{"compound": "MgGeN₂ (magnesium germanium nitride)", "space_group": "P3m1", "method": "MACE-MPA-0+D3(BJ) (machine-learned potential)", "arithmetic mean of the Voigt and Reuss shear moduli [GPa]": 67.04, "VRH-averaged elastic modulus E [GPa]": 172.7, "elastic modulus C11 [GPa]": 233.1, "elastic modulus C12 [GPa]": 89.80, "elastic modulus C13 [GPa]": 74.46, "elastic modulus C33 [GPa]": 281.9}
{"compound": "Pb₄SnSe₅ (lead tin selenide)", "space_group": "I4/mmm", "method": "GFN1-xTB (tight binding)", "arithmetic mean of the Voigt and Reuss shear moduli [GPa]": 46.35, "VRH-averaged elastic modulus E [GPa]": 120.1, "elastic modulus C11 [GPa]": 162.8, "elastic modulus C12 [GPa]": 130.3, "elastic modulus C13 [GPa]": 1.50, "elastic modulus C33 [GPa]": 288.0}
{"compound": "Hg₃Zn₃TeS₂Se₃", "space_group": "P31m", "method": "GGA-PBE", "arithmetic mean of the Voigt and Reuss shear moduli [GPa]": 18.24, "VRH-averaged elastic modulus E [GPa]": 48.57, "elastic modulus C11 [GPa]": 70.53, "elastic modulus C12 [GPa]": 37.60, "elastic modulus C13 [GPa]": 31.25, "elastic modulus C33 [GPa]": 92.60}
{"compound": "Ca₃AsF₃", "space_group": "Pm3̄m", "method": "PET-MAD-S 1.6 (machine-learned potential)", "arithmetic mean of the Voigt and Reuss shear moduli [GPa]": 33.30, "VRH-averaged elastic modulus E [GPa]": 80.13, "elastic modulus C11 [GPa]": 103.0, "elastic modulus C12 [GPa]": 16.01, "elastic modulus C44 [GPa]": 27.83, "isotropic Poisson ratio (VRH)": 0.203}
{"compound": "SrPBr", "space_group": "I4mm", "method": "MACE-MPA-0 (machine-learned potential)", "arithmetic mean of the Voigt and Reuss shear moduli [GPa]": 10.83, "VRH-averaged elastic modulus E [GPa]": 26.55, "elastic modulus C11 [GPa]": 60.86, "elastic modulus C12 [GPa]": 22.17, "elastic modulus C13 [GPa]": 0.37, "elastic modulus C33 [GPa]": 16.19}
{"compound": "PbZrO3", "space_group": "Pm-3m", "system": "on the lattice of PbTiO3", "method": "GGA-PBE", "arithmetic mean of the Voigt and Reuss shear moduli [GPa]": 115.0, "VRH-averaged elastic modulus E [GPa]": 305.9, "elastic modulus C11 [GPa]": 573.5, "elastic modulus C12 [GPa]": 164.5, "elastic modulus C44 [GPa]": 76.60}
{"compound": "intermetallic CoNiAl₄", "space_group": "R3̄m", "method": "PET-OMat-S (machine-learned potential)", "arithmetic mean of the Voigt and Reuss shear moduli [GPa]": 42.27, "VRH-averaged elastic modulus E [GPa]": 112.5, "elastic modulus C11 [GPa]": 167.0, "elastic modulus C12 [GPa]": 83.13, "elastic modulus C13 [GPa]": 82.01, "elastic modulus C33 [GPa]": 167.0}
{"compound": "cristobalite-type BPO4", "space_group": "I-4", "method": "GGA-PBEsol", "arithmetic mean of the Voigt and Reuss shear moduli [GPa]": 59.75, "VRH-averaged elastic modulus E [GPa]": 132.7, "elastic modulus C11 [GPa]": 145.0, "elastic modulus C12 [GPa]": -37.97, "elastic modulus C13 [GPa]": 43.64}
{"compound": "NbP (niobium monophosphide)", "space_group": "I4₁md", "experiment": "C11 = 350 GPa (tetragonal non-centrosymmetric, single crystal, 77 K, ultrasound pulse-echo), C33 = 280 GPa (tetragonal, 1.8 K, ultrasound pulse-echo with density)", "method": "GGA-PBE", "remark": "doubtful", "arithmetic mean of the Voigt and Reuss shear moduli [GPa]": 101.4, "VRH-averaged elastic modulus E [GPa]": 257.8, "elastic modulus C11 [GPa]": 317.8, "elastic modulus C12 [GPa]": 162.6, "elastic modulus C13 [GPa]": 120.5, "elastic modulus C33 [GPa]": 263.2}
{"compound": "Ge2SSe", "space_group": "R-3m", "method": "optB88-vdW", "arithmetic mean of the Voigt and Reuss shear moduli [GPa]": 44.05, "VRH-averaged elastic modulus E [GPa]": 105.7, "elastic modulus C11 [GPa]": 113.8, "elastic modulus C12 [GPa]": 25.01, "elastic modulus C13 [GPa]": 37.57}
{"compound": "wurtzite InP", "space_group": "P63mc", "experiment": "InP (F-43m): shear modulus = 34.3 GPa (isotropic average of measured elastic constants), Young's modulus = 89 GPa", "method": "PBE+D3(BJ)", "arithmetic mean of the Voigt and Reuss shear moduli [GPa]": 30.98, "VRH-averaged elastic modulus E [GPa]": 80.18, "elastic modulus C11 [GPa]": 109.7, "elastic modulus C12 [GPa]": 47.90, "elastic modulus C13 [GPa]": 35.06}
{"compound": "ordered Ta₀.₂₅Nb₀.₇₅Co₂", "space_group": "P4̄m2", "method": "MACE-MPA-0 (machine-learned potential)", "arithmetic mean of the Voigt and Reuss shear moduli [GPa]": 73.32, "VRH-averaged elastic modulus E [GPa]": 199.3, "elastic modulus C11 [GPa]": 338.3, "elastic modulus C12 [GPa]": 177.2, "elastic modulus C13 [GPa]": 193.1, "elastic modulus C33 [GPa]": 322.0}
{"compound": "Sn3Ge3N8", "space_group": "R3", "method": "PET-MAD-S 1.6 (machine-learned potential)", "arithmetic mean of the Voigt and Reuss shear moduli [GPa]": 66.83, "VRH-averaged elastic modulus E [GPa]": 174.4, "elastic modulus C11 [GPa]": 248.8, "elastic modulus C12 [GPa]": 92.40, "elastic modulus C13 [GPa]": 88.50, "elastic modulus C33 [GPa]": 311.4}
{"compound": "TlIn3Sb4", "space_group": "P3m1", "method": "SevenNet-0 (machine-learned potential)", "arithmetic mean of the Voigt and Reuss shear moduli [GPa]": 11.16, "VRH-averaged elastic modulus E [GPa]": 30.37, "elastic modulus C11 [GPa]": 51.59, "elastic modulus C12 [GPa]": 30.18, "elastic modulus C13 [GPa]": 26.01, "elastic modulus C33 [GPa]": 60.02}
{"compound": "Mg2Si", "space_group": "Fm-3m", "experiment": "shear modulus = 47.6 GPa (single crystal, isotropic average of measured single-crystal elastic constants), Young's modulus = 120 GPa (antifluorite), C11 = 121 GPa, C12 = 22 GPa (300 K), C44 = 46.4 GPa (sound velocities)", "method": "GGA-PBE", "arithmetic mean of the Voigt and Reuss shear moduli [GPa]": 45.70, "VRH-averaged elastic modulus E [GPa]": 107.2, "elastic modulus C11 [GPa]": 116.7, "elastic modulus C12 [GPa]": 23.59, "elastic modulus C44 [GPa]": 45.12}
{"compound": "AgAsS2", "space_group": "R-3m", "method": "MACE-MPA-0 (machine-learned potential)", "arithmetic mean of the Voigt and Reuss shear moduli [GPa]": 21.62, "VRH-averaged elastic modulus E [GPa]": 58.75, "elastic modulus C11 [GPa]": 116.7, "elastic modulus C12 [GPa]": 49.84, "elastic modulus C13 [GPa]": 53.22, "elastic modulus C33 [GPa]": 84.63}
{"compound": "GaAl₂Sb₂As", "space_group": "P3m1", "method": "PET-OMat-S (machine-learned potential)", "arithmetic mean of the Voigt and Reuss shear moduli [GPa]": 31.33, "VRH-averaged elastic modulus E [GPa]": 78.18, "elastic modulus C11 [GPa]": 97.81, "elastic modulus C12 [GPa]": 30.92, "elastic modulus C13 [GPa]": 24.94, "elastic modulus C33 [GPa]": 107.8}
{"compound": "cubic perovskite GeTiO₃", "method": "LDA", "arithmetic mean of the Voigt and Reuss shear moduli [GPa]": 93.35, "VRH-averaged elastic modulus E [GPa]": 244.0, "elastic modulus C11 [GPa]": 373.2, "elastic modulus C12 [GPa]": 129.7, "elastic modulus C44 [GPa]": 78.06}
{"compound": "MnFe2Ni", "space_group": "C2/m", "method": "PET-OMat-S (machine-learned potential)", "arithmetic mean of the Voigt and Reuss shear moduli [GPa]": 70.63, "VRH-averaged elastic modulus E [GPa]": 160.7}
{"compound": "intermetallic CoCu", "space_group": "P6₃/mmc", "method": "EAM (force field)", "arithmetic mean of the Voigt and Reuss shear moduli [GPa]": 65.64, "VRH-averaged elastic modulus E [GPa]": 171.9, "elastic modulus C11 [GPa]": 239.2, "elastic modulus C12 [GPa]": 123.8, "elastic modulus C13 [GPa]": 84.03, "elastic modulus C33 [GPa]": 290.9}
{"compound": "Hf₄CN₂", "space_group": "I4/mmm", "method": "PET-MAD-S 1.6 (machine-learned potential)", "arithmetic mean of the Voigt and Reuss shear moduli [GPa]": 147.3, "VRH-averaged elastic modulus E [GPa]": 351.7, "elastic modulus C11 [GPa]": 440.4, "elastic modulus C12 [GPa]": 81.51, "elastic modulus C13 [GPa]": 77.12, "elastic modulus C33 [GPa]": 373.5}
{"compound": "wurtzite aluminium antimonide", "experiment": "AlSb (F-43m): shear modulus = 31.9 GPa; AlSb (zincblende, F-43m): Young's modulus = 79.4 GPa (isotropic polycrystal average)", "method": "PW91", "arithmetic mean of the Voigt and Reuss shear moduli [GPa]": 28.65, "VRH-averaged elastic modulus E [GPa]": 72.04, "elastic modulus C11 [GPa]": 91.12, "elastic modulus C12 [GPa]": 32.36, "elastic modulus C13 [GPa]": 22.86}
{"compound": "hexagonal diamond elemental silicon", "experiment": "Si (Fd-3m): shear modulus = 67 GPa (polycrystal, 298 K), Young's modulus = 160 GPa (300 K, nominal value)", "method": "Tersoff (force field)", "arithmetic mean of the Voigt and Reuss shear moduli [GPa]": 51.96, "VRH-averaged elastic modulus E [GPa]": 132.4, "elastic modulus C11 [GPa]": 172.3, "elastic modulus C12 [GPa]": 69.28, "elastic modulus C13 [GPa]": 51.81, "elastic modulus C33 [GPa]": 189.8}
{"compound": "ordered W₀.₅Mo₀.₅Te₂", "space_group": "P6̄m2", "method": "optB88-vdW", "arithmetic mean of the Voigt and Reuss shear moduli [GPa]": 25.04, "VRH-averaged elastic modulus E [GPa]": 61.37, "elastic modulus C11 [GPa]": 119.3, "elastic modulus C12 [GPa]": 32.01, "elastic modulus C13 [GPa]": 10.71}
{"compound": "Cd3SeTe2", "space_group": "P3m1", "method": "GGA-PBEsol", "arithmetic mean of the Voigt and Reuss shear moduli [GPa]": 14.37, "VRH-averaged elastic modulus E [GPa]": 38.88, "elastic modulus C11 [GPa]": 67.20, "elastic modulus C12 [GPa]": 34.04, "elastic modulus C13 [GPa]": 30.64}
{"compound": "Hf₅NbN₆ (hafnium niobium nitride)", "space_group": "P2/m", "method": "PET-OMat-S (machine-learned potential)", "arithmetic mean of the Voigt and Reuss shear moduli [GPa]": 131.1, "VRH-averaged elastic modulus E [GPa]": 336.0, "isotropic Poisson ratio (VRH)": 0.281, "longitudinal sound velocity vl (polycrystalline) [km s⁻¹]": 5.805, "S-wave velocity of the polycrystalline material [km s⁻¹]": 3.201, "Debye temperature from elastic constants [K]": 469.6}
{"compound": "Pb2ZrSnO6", "space_group": "R3m", "method": "SevenNet-l3i5 (machine-learned potential)", "arithmetic mean of the Voigt and Reuss shear moduli [GPa]": 49.05, "VRH-averaged elastic modulus E [GPa]": 128.7, "elastic modulus C11 [GPa]": 209.7, "elastic modulus C12 [GPa]": 84.18, "elastic modulus C13 [GPa]": 67.74, "elastic modulus C33 [GPa]": 176.7}
{"compound": "ordered Cd₀.₅Zn₀.₅PtF₆", "space_group": "P1̄", "method": "SevenNet-0+D3(BJ) (machine-learned potential)", "arithmetic mean of the Voigt and Reuss shear moduli [GPa]": 16.15, "VRH-averaged elastic modulus E [GPa]": 42.11}
{"compound": "RbAgF₃ (rubidium silver fluoride)", "space_group": "Pm3̄m", "system": "started as I4/mcm", "method": "SevenNet-0 (machine-learned potential)", "arithmetic mean of the Voigt and Reuss shear moduli [GPa]": 12.65, "VRH-averaged elastic modulus E [GPa]": 34.47, "elastic modulus C11 [GPa]": 69.09, "elastic modulus C12 [GPa]": 28.12, "elastic modulus C44 [GPa]": 9.06, "E − E(Pm3̄m) [meV atom⁻¹]": 0.00}
{"compound": "L12 AuCu₃", "system": "on the lattice of PdCu3", "experiment": "unstrained AuCu3 (L1_2, Pm-3m): C11 = 187 GPa (single crystal, 298 K), C12 = 135 GPa (single crystal, 298 K), C44 = 68 GPa (single crystal, 298 K); unstrained AuCu3 (fcc, Fm-3m): Young's modulus = 114.74 GPa (polycrystal)", "method": "PET-OMAD-S (machine-learned potential)", "arithmetic mean of the Voigt and Reuss shear moduli [GPa]": 62.10, "VRH-averaged elastic modulus E [GPa]": 169.0, "elastic modulus C11 [GPa]": 250.2, "elastic modulus C12 [GPa]": 177.8, "elastic modulus C44 [GPa]": 89.11, "isotropic Poisson ratio (VRH)": 0.360}
{"compound": "AgCl (silver monochloride)", "space_group": "P6₃mc", "experiment": "AgCl (Fm-3m): Young's modulus = 20 GPa; AgCl (rocksalt, Fm-3m): shear modulus = 8.1 GPa", "method": "GGA-PBEsol", "arithmetic mean of the Voigt and Reuss shear moduli [GPa]": 1.96, "VRH-averaged elastic modulus E [GPa]": 5.79, "elastic modulus C11 [GPa]": 45.61, "elastic modulus C12 [GPa]": 41.60, "elastic modulus C13 [GPa]": 36.99}
{"compound": "BaPbZr₂O₆ (barium lead zirconium oxide)", "space_group": "P4/mmm", "method": "MACE-MPA-0 (machine-learned potential)", "arithmetic mean of the Voigt and Reuss shear moduli [GPa]": 76.91, "VRH-averaged elastic modulus E [GPa]": 198.2, "elastic modulus C11 [GPa]": 288.7, "elastic modulus C12 [GPa]": 94.44, "elastic modulus C13 [GPa]": 88.30, "elastic modulus C33 [GPa]": 285.9}